Simulation summary

Pb on the Al site in high-temperature hexagonal BaAl2O4 (Pb doping level: 25%) was studied in DD-r2SCANH (remark: doubtful), where its calculated largest energy gap near the Fermi level equals 2.722 eV. When undoped BaAl2O4 (P63) is measured, the band gap is 5.8 eV (approximate).

P substituting for Si in a sheet of SiC (4.17% P) was studied in HISS, where its calculated largest energy gap near the Fermi level equals 2.343 eV, its calculated electronic gap between occupied and empty levels equals 1.190 eV, its cell spin magnetic moment equals 1 μB and its largest local magnetic moment (spin contribution) equals 0.177 μB.

Ti on the La site in K1 La1 S2 (space group R-3m) (substitution level 1/7) was studied in DFT-HSE06, where its calculated largest energy gap near the Fermi level equals 2.458 eV, its calculated electronic gap between occupied and empty levels equals 2.458 eV, its cell spin magnetic moment equals 1 μB and its largest local magnetic moment (spin contribution) equals 0.917 μB. Measurements on K1 La1 S2 (R-3m) find a band gap of 3.82 eV (doped, band edge in photoluminescence excitation).

A neutral Sn-on-In antisite defect in Br2 I2 In2 Sn1 (space group P-1) (35-atom host supercell) was studied in DFT-HSE06, where its calculated largest energy gap near the Fermi level equals 1.533 eV and its calculated electronic gap between occupied and empty levels equals 0.000 eV.

Within DFT-HSE06, As on the Si site (next to 4 Sn) in ordered Sn0.5Ge0.1Si0.4 (space group Cm) (substitution level 1/12) is found to have a calculated largest energy gap near the Fermi level of 0.543 eV and a calculated electronic gap between occupied and empty levels of 0.000 eV.

Within r2SCAN+rVV10, F on the O site in Fr2 Ni1 O2 (space group I4/mmm) (substitution level 1/10) is found to have a calculated largest energy gap near the Fermi level of 1.194 eV and a calculated electronic gap between occupied and empty levels of 0.000 eV.

Within DSH, Se on the O site (site 1 of 4) in monoclinic AlNbO4 (space group C2/m) (substitution level 1/32) is found to have a calculated largest energy gap near the Fermi level of 4.795 eV and a calculated electronic gap between occupied and empty levels of 4.795 eV.

Zn on the Nb site in M-YNbO4 (substitution level 1/4) was studied in DFT-r2SCAN, where its calculated largest energy gap near the Fermi level equals 2.884 eV and its calculated electronic gap between occupied and empty levels equals 0.074 eV. In experiments on undoped YNbO4 (C2/c), the optical gap is 4.1 eV (absorbance spectrum).